First-principles data

Task: estimate the HSE06 result for Na2BeGeSeS3 (space group P1) (remark: doubtful: it includes the strain energy of another functional's geometry).
Answer: enthalpy of mixing ΔH_mix from the I-4 end members Na2BeGeSe4 and Na2BeGeS4 1.45 meV/atom

Task: estimate the DD-PBE0 result for Ag2HgI4 (silver mercury iodide) (space group P-42m).
Answer: calculated minimum vertical band gap 2.386 eV
In experiments on Ag2HgI4 (I-4), the band gap is 2.45 eV (nanostructure, diffuse reflectance).

Task: estimate the BEEF-vdW result for Bi3O4I (space group P4/mmm).
Answer: cell volume per atom 20.2 Å^3/atom

Task: estimate the MACE-MPA-0 (machine-learned potential) result for TiNb2Mo3 (space group Cmm2) (+3.6% biaxial strain in the (100) plane).
Answer: strain energy 45.31 meV/atom and half-trace of the in-plane stress tensor (compression negative) 11.40 GPa

Task: estimate the N12 result for Be2Si2P3Sb (space group C2).
Answer: me* 0.27 m0

Task: estimate the evGW@r2SCAN result for GaPOS3 (space group P1) (-2.4% [001] uniaxial strain).
Answer: calculated band gap Eg 5.32 eV

Q: What does LDA give for AuAlS2 (space group R-3m)?
A: The hole effective mass (harmonic mean over directions) is 0.603 m0.

Q: What does HSE06 give for Zr4Pt2CN (space group P-3m1)?
A: The minimum optical phonon frequency ω_min at the Γ point (imaginary modes negative) is 63.83 cm-1.

Q: What does LAK give for FeB-type TiSi (space group Pnma) (-1% biaxial strain in the (001) plane)?
A: The average DOS within approximately ±0.2 eV of the Fermi level is 0.268 states/eV per atom.

Q: What does r²SCAN give for GaBNSb (space group P3m1) ((0001)-plane biaxial strain: +2.4%)?
A: The calculated band gap Eg is 0.00 eV.

Q: What does GGA-PBEsol give for SrCa2Au3 (space group P4/mmm) (on the lattice of SrCa2Zn3)?
A: The electron-phonon resistivity at 300 K is 16.5 uOhm cm.

Task: estimate the PET-OMAD-S (machine-learned potential) result for BaTl2Te4 (space group P4/nbm).
Answer: formation energy per atom -0.54 eV/atom